DFT results

Calculations on Ti2Cu7 intermetallic (space group #12) with MACE-MPA-0 (machine-learned potential) (remark: without LO-TO splitting) yield a highest-frequency Γ mode without LO–TO splitting of 345 cm⁻¹. Calculations on C8H4Cl2N2 (space group #15) (at 1 GPa) with r2SCAN+D3(BJ)-ATM yield a calculated electronic band gap of 2.61 eV. Calculations on NbV5 intermetallic (space group #164) (+1% uniaxial strain along [0001]) with LDA+SOC yield a N(E) within ~0.2 eV of E_F of 1.702 states/eV per atom. Calculations on Ti3W5 intermetallic (space group #229) with PBEsol yield a N(E) within ~0.2 eV of E_F of 1.266 states/eV per atom, a G_VRH of 61.95 GPa, a Hill Young's modulus E_H of 170.8 GPa, a C11 of 319.1 GPa, a C12 of 193.1 GPa and a C44 of 61.25 GPa. With r2SCAN, we obtain for Nb3VCrN5 (niobium vanadium chromium nitride) (space group #160) an E_f of -1.06 eV per atom. With r2SCAN+SOC, we obtain for Mo4Cu3 intermetallic (space group #69) (remark: doubtful: it includes the strain energy of another functional's geometry) an E_f of 0.24 eV per atom. Calculations on Sr2Pt4AgSb3 (strontium platinum silver antimonide) (space group #115) (-3% uniaxial strain along [001]) with WC (remark: doubtful) yield a N(E) within ~0.2 eV of E_F of 0.371 states/eV per atom. Calculations on phenanthrene (C14H10) (at 4 GPa) with r2SCAN+D3(BJ) yield a cell volume per atom of 7.9 Å^3/atom. Experimentally, C14H10 (P21) at ambient pressure has a volume of 10.09 Å³/atom (diffraction).